First-principles data

| Formula | Space group | Case | measured | Method | Remark | Result |
|---|---|---|---|---|---|---|
| dhcp Al | P6_3/mmc, #194 | - | - | MEAM (force field) | - | lowest optical phonon at the zone centre (negative if imaginary) 93.13 cm⁻¹ |
| Bi2S3 | - | isolated sheet, strained +1% along both in-plane axes | - | DFT-r2SCAN | - | mean distance to the nearest neighbour 2.633 Å; height between the outermost atoms 6.236 Å; shortest distance from Bi to its first shell of neighbours 2.587 Å; longest distance from Bi to its first shell of neighbours 3.064 Å |
| KLiAu2S2 | Amm2, #38 | (001) biaxial strain, ε = +0.8% | - | PET-MAD-S 1.6+D3(BJ) (machine-learned potential) | - | volume 23.9 Å³/atom |
| LaIrSi3 | I4mm | -3% biaxial strain in the (001) plane | unstrained LaIrSi3 (I4mm): band gap 0 eV (a metal, no gap) | DFT (LDA) | - | calculated band gap 0.00 eV |
| Pb7Sn | P3m1, #156 | - | - | DFT-r2SCAN | - | density of states within about 0.2 eV of the Fermi level 0.240 states/eV per atom |
| SnGeN2 | I-42d | - | - | DFT-PBEsol | - | lattice constant a 5.551 Å; lattice constant c 7.356 Å; density 6.427 g/cm³; mean distance to the nearest neighbour 2.038 Å |
| Sn6C5Ge | P31m, #157 | - | - | MACE-MPA-0 (machine-learned potential) | - | bulk modulus 109 GPa |
| BiFeO3 | R3c | - | volume 12.46 Å³/atom (298 K, diffraction) | SevenNet-0 (machine-learned potential) | not the ground state | volume 12.9 Å³/atom |
| alpha-W | - | - | longitudinal speed of sound 5.41 km/s (bulk (plate) velocity, drawn), transverse speed of sound 2.89 km/s (ultrasonic), Debye temperature 310 K (bcc, 298 K) | CHGNet 0.3.0 (machine-learned potential) | - | longitudinal speed of sound in a polycrystal 4.216 km/s; transverse speed of sound in a polycrystal 1.685 km/s; elastic Debye temperature 224.7 K |
| Mg2SiO4 | I4/mmm | at 2.5 GPa | Mg2SiO4 (Pnma) at ambient pressure: volume 10.37 Å³/atom (298 K, diffraction) | rigid-ion Morse (force field) | - | volume 9.4 Å³/atom |
| Na2TaNbO6 | Pm | - | - | PBE0@PBE | - | calculated smallest direct gap 4.893 eV |
| MoIrSiGe | Pmm2, #25 | - | - | MS2 | - | density of states within about 0.4 eV of the Fermi level 0.552 states/eV per atom |